Compound; Space group; Case; experimental value; Theory; Remark; Result
TiNbSi; #46; -; -; hybrid DFT (HSE06); doubtful: it includes the strain energy of another functional's geometry; energy relative to the composition-weighted average of Ti2Si and Nb2Si in their I4/mcm forms -24.14 meV/atom
C40 CrSi2; P6222; -; band gap = 0.35 eV (C40 hexagonal, indirect); DFT (LDA); -; "calculated largest energy gap near the Fermi level 0.303 eV; calculated energy separation between the highest filled and lowest empty states 0.303 eV"
(10-10)-oriented TiNb2Mo4Al surface; #166; thickness t = 5.2 Å; -; hybrid DFT (HSE06); -; density of states within about 0.2 eV of the Fermi energy 0.683 states/eV per atom
TaV3Ga2C2; #156; -; -; DFT (r2SCAN); -; "a-axis length 2.978 Å; c 12.96 Å"
clinoenstatite-type MgGeO3; -; Cd on the Mg site (site 1 of 2), 1 in every 8 substituted; undoped MgGeO3 (Pbca): optical gap = 5.68 eV (polycrystal, 295 K, diffuse reflectance); B1WC; -; "calculated largest energy gap near the Fermi level 4.087 eV; calculated energy separation between the highest filled and lowest empty states 4.087 eV"
Hf4AlC2Se; P-6m2; (11-20) surface, 8.3 Å film; -; hybrid DFT (HSE06); -; work function 3.39 eV
Ge7Si2C3; #8; -; -; hybrid DFT (HSE06); -; density of states within about 0.4 eV of the Fermi energy 0.020 states/eV per atom
NbIr; -; (101) film, about 9 Å thick, with V for the outermost Nb; -; HISS; doubtful; work function 4.23 eV
(10-10)-oriented BaNiGa2 surface; #166; thickness t = 6.0 Å; -; DFT-PBEsol; doubtful; density of states within about 0.2 eV of the Fermi energy 0.794 states/eV per atom
Sc2AgGa2; C2/m; -; -; hybrid DFT (HSE06); -; density of states within about 0.4 eV of the Fermi energy 0.445 states/eV per atom
TiPt8; -; (100)-oriented slab, ~8 Å thick, outermost Pt replaced by Rh; -; hybrid DFT (HSE06); -; calculated band gap 0.00 eV
IrPtNi3Al5; P4mm; (110) surface, 4.1 Å film; -; HSEsol; doubtful: it includes the strain energy of another functional's geometry; specific surface energy 2.01 J/m2
(010)-oriented Sr2AuCu surface; #11; thickness t = 8.9 Å; -; hybrid DFT (HSE06); -; calculated band gap 0.00 eV
(110)-oriented full-Heusler MnPd2Sn surface; -; thickness t = 8.9 Å; -; DFT-PBEsol; -; work function 4.51 eV
Li2HgBr4; #111; Sb on the Hg site, 1 in every 4 substituted; -; hybrid DFT (HSE06); -; "calculated largest energy gap near the Fermi level 2.276 eV; calculated energy separation between the highest filled and lowest empty states 0.511 eV; net spin magnetization integrated over the cell 1 Bohr magnetons; largest local magnetic moment (spin contribution) 0.554 Bohr magnetons"
Hf6RhSn2; #189; neutral Sn on the Hf site (13-fold site), 27-atom simulation cell, with respect to the elemental phases; -; DFT (r2SCAN); -; defect formation energy 1.37 eV
Hf4MoC5; #166; neutral Hf vacancy (site 2 of 2), 30-site supercell; -; hybrid DFT (HSE06); -; density of states within about 0.4 eV of the Fermi energy 0.324 states/eV per atom
(110)-oriented Au4Ag surface; #12; thickness t = 3.4 Å; -; DFT (r2SCAN); -; specific surface energy 1.16 J/m2
V6TeSe; #200; -; -; hybrid DFT (HSE06); -; ΔEf -0.32 eV per atom
Ti5Ni3; P4/mmm; (110) surface, 8.4 Å film; -; r²SCAN+rVV10; -; density of states within about 0.2 eV of the Fermi energy 1.011 states/eV per atom
Nb3Ru4Cu; I4/mmm; (100) surface, 11.0 Å film; -; N12; -; density of states within about 0.2 eV of the Fermi energy 0.648 states/eV per atom
(110)-oriented Nb2CrMn surface; #225; thickness t = 6.5 Å; -; DFT (r2SCAN); -; work function 4.47 eV
Cs2N3Br; #127; neutral N vacancy (2-fold site), 24-atom simulation cell, with respect to the elemental phases; -; PET-OMat-S (machine-learned potential); -; defect formation energy 0.42 eV
(010)-oriented CrRu5 surface; #8; thickness t = 4.0 Å; -; hybrid DFT (HSE06); -; density of states within about 0.2 eV of the Fermi energy 0.735 states/eV per atom